According to PBEsol, PdTe2 in P-3m1 (+1% uniaxial strain along [1-100]) has a lattice parameter a of 4.062 angstrom, a unit cell dimension c of 5.069 angstrom, a mass density of 8.350 g/cm³, an avg. NN distance r_NN of 2.698 angstrom, a shortest Pd–neighbor distance in the first coordination shell of 2.698 angstrom and a longest Pd–neighbour distance in the first coordination sphere of 2.700 angstrom. In the lab, unstrained PdTe2 (Cd(OH)2 (C6) type, P-3m1) shows a density of 8.3 g/cm³ (single crystal, X-ray density). In the lab, unstrained PdTe2 (trigonal 1T (CdI2 type), P-3m1) shows a = 4.037 Å (single crystal, X-ray diffraction). At the r2SCAN level, Ba2ScNbO6 in P4/mmm (remark: doubtful) shows a direction-averaged hole mass m_h (harmonic mean) of 1.653 m_0. At the PBE level, LiNbO3 in P4/mbm shows an atomic volume of 12 Å³ per atom. Experimentally, LiNbO3 (R3c) has a volume of 10.62 Å³/atom (300 K, diffraction). According to r2SCAN, Hf₂Zr₃O₁₀ in C2/m, #12 ([001]–[010] shear strain: +4.5%) (remark: doubtful) has a direction-averaged hole mass m_h (harmonic mean) of 0.713 m_0.